Crystal; Space group; System; Functional; Result; lab value
In3Al2GaN6; Cm, no. 8; C_N (site 4 of 4), substituted fraction x = 1/24; HSE06 hybrid DFT; "calculated largest energy gap near the Fermi level 0.518 eV; calculated highest occupied to lowest unoccupied eigenvalue gap 0.496 eV; net spin magnetisation per cell 1 Bohr magnetons; maximum site-projected spin moment 0.329 Bohr magnetons"; -
cubic Rb2KGaF6; -; Tl_K, substituted fraction x = 1/4; PBE0@PBE; "calculated largest energy gap near the Fermi level 6.796 eV; calculated highest occupied to lowest unoccupied eigenvalue gap 6.796 eV"; -
Cd4Se3Te; P3m1, no. 156; -; r2SCAN+D4; "calculated largest energy gap near the Fermi level 0.551 eV; calculated highest occupied to lowest unoccupied eigenvalue gap 0.551 eV"; -
cubic Rb2TeBr6; -; Cs_Rb, substituted fraction x = 1/8; HSE06@PBE; "calculated largest energy gap near the Fermi level 2.663 eV; calculated highest occupied to lowest unoccupied eigenvalue gap 2.663 eV"; undoped Rb2TeBr6 (Fm-3m): optical gap 2.07 eV (powder, UV-visible absorption edge)
Sn3SiGe2C6; Cm, no. 8; B_Ge, substituted fraction x = 1/6; DFT-LDA; "calculated largest energy gap near the Fermi level 1.078 eV; calculated highest occupied to lowest unoccupied eigenvalue gap 0.000 eV"; -
GaP; P3m1; Pb substituting for Ga, 1 in 18; DFT (PBE); "calculated largest energy gap near the Fermi level 0.488 eV; calculated highest occupied to lowest unoccupied eigenvalue gap 0.000 eV"; undoped GaP (F-43m): band gap 2.35 eV (an indirect gap, at 1.3 K)
Ge3Si3N8; P31c; Al substituting for Ge, 1 in 6; DFT (PBEsol); "calculated largest energy gap near the Fermi level 3.712 eV; calculated highest occupied to lowest unoccupied eigenvalue gap 0.000 eV"; -
Cu3BiS3; P212121; Se substituting for S (site 2 of 3), 1 in 12; HSE06 hybrid DFT; "calculated largest energy gap near the Fermi level 1.540 eV; calculated highest occupied to lowest unoccupied eigenvalue gap 1.540 eV"; undoped Cu3BiS3 (P212121): optical gap 1.4 eV (direct forbidden Tauc fit, optical absorption)
InAlSb2; I-42d, no. 122; -; r2SCAN meta-GGA; "calculated largest energy gap near the Fermi level 0.996 eV; calculated highest occupied to lowest unoccupied eigenvalue gap 0.996 eV"; -
1T-SnSSe; -; -; DFT-LDA; "calculated largest energy gap near the Fermi level 0.653 eV; calculated highest occupied to lowest unoccupied eigenvalue gap 0.653 eV"; SnSSe (alloy, P-3m1): band gap 1.59 eV (nanostructure, diffuse reflectance)
Pb4SnS2Te3; C2/m, no. 12; neutral S_Te (site 1 of 2), supercell size: 30 atoms; HSE06@PBE; "calculated largest energy gap near the Fermi level 0.641 eV; calculated highest occupied to lowest unoccupied eigenvalue gap 0.641 eV"; -
tetragonal GeS2; I-42d; neutral Li interstitial, 30-atom cell; PBE+D3; "calculated largest energy gap near the Fermi level 2.251 eV; calculated highest occupied to lowest unoccupied eigenvalue gap 0.000 eV"; undoped GeS2 (amorphous): optical gap 3.15 eV
Cs2ScAgCl6; Fm-3m, no. 225; neutral V_Cs, supercell size: 30 atoms; DFT (PBEsol); "calculated largest energy gap near the Fermi level 3.190 eV; calculated highest occupied to lowest unoccupied eigenvalue gap 0.000 eV"; -
WMo3S3Te5; Cm, no. 8; neutral V_Mo (site 3 of 3), supercell size: 24 atoms; HSE06@PBE; "calculated largest energy gap near the Fermi level 0.685 eV; calculated highest occupied to lowest unoccupied eigenvalue gap 0.685 eV"; -
GeSi2O6; C2, no. 5; In_Ge, substituted fraction x = 1/4; DFT (PBE); "calculated largest energy gap near the Fermi level 4.079 eV; calculated highest occupied to lowest unoccupied eigenvalue gap 0.000 eV"; -
ZrTiS4; P21/m; -; DFT (PBEsol); "calculated largest energy gap near the Fermi level 0.411 eV; calculated highest occupied to lowest unoccupied eigenvalue gap 0.411 eV"; -